At the rev-vdW-DF2 level, an isolated sheet of WMoTe$_4$ (space group Cm) (3 layers) (remark: doubtful) shows an electron affinity of 3.90 eV.
According to PBEsol, an Al-on-Co substitution (Al$_{Co}$) (next to 4 Co, 4 Fe and 4 Ni) in Fe$_2$Co$_3$Ni$_3$ (space group P$\bar{4}$m2) (8.33% Al) has a density of states within about 0.4 eV of the Fermi level of 0.892 states/eV per atom, a spin polarisation near the Fermi level of -43.51 %, a net spin moment of the cell of 44.22 μB and a largest spin moment on one atom of 2.668 μB.
According to PBE+D4, the (110) surface of CaSO4 (space group F-43m) (12.0 Å film) has a calculated band gap of 4.79 eV.
At the PBE+D3(BJ) level, an isolated sheet of tetradymite-type Bi$_2$Se$_2$Te (1 layer) shows a calculated smallest direct gap of 1.302 eV. In experiments on bulk Bi2Se2Te (alloy, R-3m), the band gap is 0.25 eV (ARPES at 10-80 K).
At the PBE0@PBE level, monoclinic Ga$_2$O$_3$ (100) (17.9 Å film) shows a calculated smallest direct gap of 4.713 eV. Measurements on bulk Ga2O3 (β, monoclinic, C2/m) find a smallest direct gap of 4.76 eV.
According to r2SCAN, TlInGeCl3I3 (space group R3m) has a calculated band gap of 0.40 eV.
According to PBEsol, Ca substituting for Y in YNbO4 (space group P2/c) (1 in 4) has a lattice constant a of 5.087 Å, a lattice constant b of 5.416 Å, a lattice constant c of 5.303 Å, a mean distance from the doped site to its 8 nearest neighbours of 2.410 Å and a change in volume per atom of 0.904 %.
According to PBEsol, HfTiSi$_4$ (110) (space group F222) (6.3 Å film) has a surface energy of 2.37 J/m².
According to r2SCAN, a thin film exposing the (100) face of RuCoSi$_2$ (about 9 Å thick, with Pt for the outermost Ru) has a net moment of 0.24 μB per atom.
According to PBE, Sc$_2$Al$_3$Ga (space group R$\bar{3}$m) has a density of states within about 0.4 eV of the Fermi level of 0.523 states/eV per atom.
According to PBE, Bi2FeAlO6 (space group R3) has a largest spin moment on one atom of 3.957 μB.
According to rSCAN, a neutral N vacancy (next to 2 B) in AlB2N3 (space group Cm) (30-atom cell) (remark: doubtful) has a calculated widest gap near the Fermi level of 1.114 eV.